## BaISe (space group Immm), on the lattice of BaTeI
TASK results
calculated E<sub>g</sub>^dir: 3.067 eV

## Al<sub>2</sub>Co<sub>3</sub>Ge<sub>2</sub> (space group Immm), on the lattice of Co3Ga2Ge2
r2SCAN+rVV10 results
calculated electronic band gap: 0.0 eV

## Ga<sub>4</sub>Ge<sub>3</sub>SiTe<sub>4</sub> (space group Cm)
optB86b-vdW results
remark: doubtful: it includes the strain energy of another functional's geometry
ΔH<sub>mix</sub> relative to GaGeTe (R-3m) and GaSiTe (R-3m): 2.520 meV atom⁻¹

## YCuNiP2 (space group I-4m2), on the lattice of CaCuNiP2
HSE06 results
density of states N(E) averaged over approximately E<sub>F</sub> ± 0.2 eV: 0.207 states/eV per atom

## CsLi2AsBr6 (space group R-3)
PET-MAD-S 1.6 (machine-learned potential) results
remark: without LO-TO splitting
maximum zone-center phonon frequency (no LO-TO splitting): 279 1/cm

## anatase HfO2 (space group I41/amd), +1% uniaxial strain along [001]
BEEF-vdW results
calculated electronic band gap: 4.6 eV
measured: unstrained HfO2 (phase not stated): band gap 6.0 eV

## Al<sub>4</sub>Cu<sub>3</sub>Pt (space group P4/mmm)
SOGGA results
remark: without LO-TO splitting
maximum zone-center phonon frequency (no LO-TO splitting): 385 1/cm

## GaNaSSe (space group I2<sub>1</sub>2<sub>1</sub>2<sub>1</sub>)
OFR2 results
volume per atom: 24 A^3/atom

## F<sub>6</sub>NiTa (space group Fm-3m)
PET-OMat-S (machine-learned potential) results
remark: doubtful: the cell is unstable against strain in DFT
Voigt–Reuss–Hill shear modulus: 5.31 GPa
E<sub>Hill</sub>: 15.29 GPa
elastic stiffness coefficient c<sub>11</sub>: 54.13 GPa
elastic stiffness coefficient c<sub>12</sub>: 36.49 GPa
elastic stiffness coefficient c<sub>44</sub>: 3.73 GPa
ν (Hill average): 0.440

## Ge<sub>4</sub>Ir<sub>3</sub>Pt (space group P4/mmm)
PET-OMAD-S (machine-learned potential) results
elastic stiffness coefficient c<sub>44</sub>: 1.24 GPa
ν (Hill average): 0.466

## L21 InPd<sub>2</sub>Sc, on the lattice of TiPd2In
HSE06 results
calculated electronic band gap: 0.0 eV

## AuPdSb (space group F-43m)
HSE06 results
density of states N(E) averaged over approximately E<sub>F</sub> ± 0.2 eV: 0.382 states/eV per atom
average v<sub>F</sub>: 10.26 10⁵ m/s

## Be2Zn4S2TeSe3 (space group C2)
r2SCAN results
effective mass of electrons: 0.20 m_e

## AuCaSbSr (space group F-43m)
HSE06 results
effective mass of electrons: 0.31 m_e

## AlSnZn (space group P6<sub>3</sub>mc)
AM05 results
ΔH<sub>f</sub>: 0.2 eV atom⁻¹

## HgNbRh<sub>2</sub> (space group I4/mmm), +2% biaxial strain in the (001) plane, other dimensions held
HSE06 results
calculated electronic band gap: 0.0 eV

## AlN<sub>2</sub>Ta<sub>2</sub>Ti (space group P4/nmm)
HSE06 results
volume per atom: 12 A^3/atom

## Al<sub>2</sub>As<sub>4</sub>In<sub>3</sub>N (space group Imm2)
rMS-RPBEl results
density of states N(E) averaged over approximately E<sub>F</sub> ± 0.2 eV: 0.020 states/eV per atom

## LuMoN<sub>3</sub> (space group Ama2)
SCAN results
remark: doubtful: it includes the strain energy of another functional's geometry
ΔH<sub>f</sub>: -1.1 eV atom⁻¹

## CoPRh (space group P4/nmm)
HSE06 results
density of states N(E) averaged over approximately E<sub>F</sub> ± 0.2 eV: 0.481 states/eV per atom

## Pd (space group Fm-3m)
HSE12s results
calculated electronic band gap: 0.0 eV
measured: band gap 0 eV (a metal, no gap)

## LuS<sub>4</sub>Ta (space group C2/c), +1.5% uniaxial strain along [001]
PET-MAD-S 1.6 (machine-learned potential) results
volume per atom: 21 A^3/atom

## BeTe (space group F-43m), +1.5% uniaxial strain along [001]
GFN1-xTB (tight binding) results
ΔE vs. the undeformed cell: 1.604 meV atom⁻¹
uniaxial tensile stress (negative in compression): 1.618 GPa

## VRuP (space group F-43m)
PBEsol results
polycrystalline longitudinal sound velocity: 6.643 km s⁻¹
transverse elastic wave velocity in the polycrystal: 3.081 km s⁻¹
Debye temperature (elastic): 423.7 K

## B2 MnNi, +4.5% uniaxial strain along [001]
rMS-RPBEl results
magnetization M: 2.3 μB/atom

## Al4NPAs2 (space group Pm)
HSE06 results
calculated electronic band gap: 0.4 eV

## TeAsF (space group P3m1)
rVV10 results
remark: doubtful: it relaxed to a cell whose proportions differ from the given one's by over 8%
frequency of the lowest Γ-point optical mode (negative values denote imaginary frequencies): 64.52 1/cm

## Ga<sub>2</sub>SeTe<sub>2</sub> (space group I4<sub>1</sub>md)
LC-ωPBE results
remark: doubtful: the cell is unstable against strain in DFT
bulk modulus K: 27 GPa
measured: Ga2SeTe2 (defect zincblende, aperiodic 2D vacancy structures, F-43m): bulk modulus 38 GPa (powder, 300 K, high-pressure X-ray diffraction in diamond anvil cell)

## GeVZr (space group P4/nmm)
PBEsol results
density of states N(E) averaged over approximately E<sub>F</sub> ± 0.2 eV: 0.460 states/eV per atom
Voigt–Reuss–Hill shear modulus: 74.73 GPa
E<sub>Hill</sub>: 194.2 GPa
elastic stiffness coefficient c<sub>11</sub>: 209.9 GPa
elastic stiffness coefficient c<sub>12</sub>: 175.9 GPa
elastic stiffness coefficient c<sub>13</sub>: 91.60 GPa

## KNaTe<sub>2</sub>Zn (space group I-4m2)
LDA results
elastic stiffness coefficient c<sub>33</sub>: 44.11 GPa
elastic stiffness coefficient c<sub>44</sub>: 4.25 GPa
ν (Hill average): 0.339
polycrystalline longitudinal sound velocity: 2.878 km s⁻¹
transverse elastic wave velocity in the polycrystal: 1.421 km s⁻¹
Debye temperature (elastic): 155.4 K

## AuPrSi (space group P6<sub>3</sub>mc)
HSEsol results
density of states N(E) averaged over approximately E<sub>F</sub> ± 0.2 eV: 0.276 states/eV per atom
near-E<sub>F</sub> spin polarization: 51.06 %
maximum site-projected spin moment: 2.011 μB

## KNaRbSb (space group P6<sub>3</sub>mc)
BLYP results
frequency of the lowest Γ-point optical mode (negative values denote imaginary frequencies): 33.57 1/cm